| compound | symmetry | case | theory | remark | highest zone-center phonon frequency [cm⁻¹] | expt. |
|---|---|---|---|---|---|---|
| TaAs | I41md | +1.5% uniaxial strain along [001], other dimensions held | AM05 | without LO-TO splitting | 254 | unstrained TaAs (non-centrosymmetric body-centred tetragonal, I41md): highest zone-centre phonon = 260.9 cm⁻¹ (single crystal, 300 K, polarized Raman scattering) |